Compound, Space group, Case, Theory, Result, expt.
cubic Cs3AlF6, Fm-3m, -, r2SCAN, V/N 20 Å^3/atom, volume = 20.26 Å³/atom (diffraction)
GaAlNAs, P3m1, "+4.5% uniaxial strain along [1-100], other dimensions held", PBEsol, D(E) averaged from about 0.2 eV below to about 0.2 eV above EF 0.134 states/eV per atom; uniaxial stress σ (positive in tension) 4.635 GPa, -
Na3RbF4, Cmmm, "Imma ordering, 42% unlike pairs", PBE, ΔEf -2.6 eV atom⁻¹, -
Th2FeS5, C2/c, NSP calculation, HSE06, calculated band gap 1.8 eV, -